{"compound": "ScBiSb2Se2Te4", "system": "free-standing 2D crystal, uniaxial strain of +3% parallel to the shortest primitive vector", "method": "hybrid DFT (HSE06)", "remark": "doubtful", "ionization energy [eV]": 5.8}
{"compound": "GaAlAs2", "space_group": "P-3m1", "method": "MACE-MPA-0 (machine-learned potential)", "lowest optical phonon at the zone centre (negative if imaginary) [cm⁻¹]": 95.01}
{"compound": "tetragonal ordered W0.875Mo0.125", "space_group": "P-4m2", "system": "under uniaxial strain of -2% in the [110] direction", "method": "DFT (PBEsol)", "energy relative to the unstrained cell [meV/atom]": 6.724, "uniaxial stress, positive in tension [GPa]": -6.583}
{"compound": "La2MoO6", "space_group": "I-42m", "method": "DFT (PBE)", "lattice constant a [Å]": 4.314, "lattice constant c [Å]": 16.24, "density [g/cm³]": 5.161, "mean distance to the nearest neighbour [Å]": 2.071, "lab value": "a = 4.089, c = 15.99 Å (diffraction)"}
{"compound": "ScCo4Si2", "space_group": "P42/mnm", "method": "DFT (PBE)", "volume [Å³ per atom]": 12}
{"compound": "trigonal HfSeS", "space_group": "P3m1", "method": "PBE+D3(BJ)", "hole mass (harmonic mean over directions) [m_e]": 0.304}
{"compound": "monoclinic Pt7NiGe3Si5", "space_group": "Pm", "system": "+2.4% equibiaxial strain in (001), other strain components zero", "method": "MACE-MPA-0 (machine-learned potential)", "energy relative to the unstrained cell [meV/atom]": 18.62, "mean in-plane stress, positive in tension [GPa]": 7.435}
{"compound": "Mn2FePtCu4", "space_group": "Pmm2", "method": "MACE-MPA-0 (machine-learned potential)", "lowest optical phonon at the zone centre (negative if imaginary) [cm⁻¹]": 101.9}
{"compound": "Sr2ZrRuO6", "space_group": "I4/m", "system": "+2% biaxial strain in the (001) plane", "method": "MACE-MPA-0 (machine-learned potential)", "energy relative to the unstrained cell [meV/atom]": 8.514, "mean in-plane stress, positive in tension [GPa]": 4.981}
{"compound": "cubic strontium molybdate(IV)", "method": "DFT (PBE)", "lattice constant a [Å]": 3.997, "density [g/cm³]": 6.021, "mean distance to the nearest neighbour [Å]": 2.164, "lab value": "a = 3.976 Å (cubic perovskite, X-ray powder diffraction), density 6.12 g/cm³ (perovskite, from unit-cell volume)"}
{"compound": "chalcopyrite AgGaS2", "space_group": "I-42d", "method": "PET-OMat-S (machine-learned potential)", "elastic constant C44 [GPa]": 26.15, "Poisson's ratio (Hill average)": 0.349, "longitudinal speed of sound in a polycrystal [km/s]": 4.386, "transverse speed of sound in a polycrystal [km/s]": 2.111, "elastic Debye temperature [K]": 251.7, "lab value": "C44 24.1 GPa (tetragonal, single crystal, 298 K), Poisson's ratio 0.37, Debye temperature 255 K (T → 0 K)"}
{"compound": "monoclinic Ta3VO10", "space_group": "Pm", "method": "DFT (PBE)", "mean distance from the V site to its 5 nearest neighbours [Å]": 1.875}
{"compound": "rhombohedral InScZnO4", "space_group": "R3m", "system": "under uniaxial strain of -1% in the [11-20] direction", "method": "SevenNet-l3i5 (machine-learned potential)", "volume [Å³ per atom]": 13}
{"compound": "orthorhombic potassium triselenide (K2Se3)", "space_group": "Cmc2_1", "system": "-1% (010) biaxial strain", "method": "CHGNet 0.3.0 (machine-learned potential)", "remark": "doubtful: it relaxed to a cell whose proportions differ from the given one's by over 8%", "energy relative to the unstrained cell [meV/atom]": 0.148, "mean in-plane stress, positive in tension [GPa]": -0.053}
{"compound": "ordered Cd0.25Zn0.75O", "system": "free-standing 2D crystal", "method": "DFT (PBEsol)", "calculated smallest direct gap [eV]": 2.216}
{"compound": "orthorhombic ordered W0.75Mo0.25O3", "space_group": "Pmm2", "system": "under uniaxial strain of -2.4% in the [010] direction", "method": "DFT (PBE)", "lattice constant a [Å]": 5.410, "lattice constant b [Å]": 10.44, "lattice constant c [Å]": 4.049, "density [g/cm³]": 6.092, "mean distance to the nearest neighbour [Å]": 1.825, "shortest distance from O to its first shell of neighbours [Å]": 1.714}
{"compound": "hexagonal alpha-aluminum sulfide", "method": "PET-OMAD-S+D3(BJ) (machine-learned potential)", "volume [Å³ per atom]": 20}
{"compound": "NiCu6Al", "space_group": "R-3m", "method": "DFT (LDA)", "formation energy [eV per atom]": -0.1}
{"compound": "famatinite Cu3SbS4", "method": "DFT (PBEsol)", "density of states within about 0.2 eV of the Fermi level [states/eV per atom]": 0.244}
{"compound": "MnPO3", "system": "free-standing 2D crystal", "method": "DFT (PBEsol)", "remark": "not the ground state; doubtful", "calculated band gap [eV]": 1.2}
{"compound": "orthorhombic Ba2OBr2", "space_group": "Cmmm", "method": "PBE+D3(BJ)", "remark": "doubtful: it includes the strain energy of another functional's geometry", "formation energy [eV per atom]": -2.5}
{"compound": "CaZnO2", "space_group": "R3m", "method": "DFT (PBEsol)", "remark": "without LO-TO splitting", "highest zone-center phonon [cm⁻¹]": 536}
{"compound": "trigonal Hg3SSeTe", "space_group": "P3m1", "method": "DFT (PBE)", "remark": "without LO-TO splitting", "highest zone-center phonon [cm⁻¹]": 221}
{"compound": "monoclinic Mg5Zn2O7", "space_group": "C2/m", "method": "DFT (PBEsol)", "remark": "doubtful: it includes the strain energy of another functional's geometry", "formation energy [eV per atom]": -2.5}